DFT results

Task: estimate the r2SCAN result for CeAuSi in No. 187.
Answer: volume 22.7 Å³/atom

Q: What does r2SCAN+rVV10 give for Cs13Nb2In6As10 in No. 2?
A: The volume is 37.1 Å³/atom.
Experimentally, Cs13Nb2In6As10 (P-1) has a volume of 36.84 Å³/atom (293 K, diffraction).